DFT results

orthorhombic SZO (Pnma, No. 62) by GW (G0W0@r2SCAN) -> calculated direct band gap 5.544 eV
InAl3P4 (P3m1, No. 156), [0001]–[1-100] shear strain: +2.25% by HISS -> calculated direct band gap 2.864 eV
LaAgZnAs2 (P3m1, No. 156) by HSE12s -> calculated direct band gap 0.834 eV
Al5P2AsN2 (I-4m2) by PBEsol -> calculated direct band gap 1.665 eV
LiO (P-62m), +3% uniaxial strain along [1-100], other dimensions held by HSE06 -> calculated direct band gap 5.106 eV [lab value: unstrained LiO (P63/mmc): optical gap = 3.0 eV (powder, 295 K, UV/Vis diffuse reflectance)]
barium diselenide (BaSe2) (I4/mcm, No. 140), with the lattice vectors of CaSe2 by HSE06 -> calculated direct band gap 2.363 eV
In2GaAl2P5 (I-4m2, No. 119) by HSE06 -> calculated direct band gap 2.224 eV
SnC2N2Se2 (P-1, No. 2) by MGGAC -> calculated direct band gap 2.739 eV
Co2SbAsS2 (P21) by HSE06 -> calculated direct band gap 1.777 eV
Y2ZnGeO6 (R3) by PBEsol -> calculated direct band gap 3.501 eV
CaC2-type barium peroxide, -1.5% uniaxial strain parallel to [110] by LDA -> calculated direct band gap 1.998 eV
barium fluoride (BaF2) (P-62m, No. 189) by LDA -> calculated direct band gap 6.194 eV [lab value: BaF2 (Fm-3m): smallest direct gap = 11.0 eV (far-UV reflectance)]
LaBrClI (Pm, No. 6), [100]–[010] shear strain: +2.25% by PBEsol -> calculated direct band gap 2.624 eV
caesium hexafluorotitanate (Cs2TiF6) (P-3m1, No. 164) by r2SCAN -> calculated direct band gap 5.556 eV
Ba2LaSbO6 (Fm-3m, No. 225) by HSE06 -> calculated direct band gap 5.909 eV
cubic zirconium dioxide by SCAN+rVV10 -> calculated direct band gap 4.237 eV [lab value: ZrO2 (monoclinic, P21/c): smallest direct gap = 5.3 eV (electron energy loss spectroscopy)]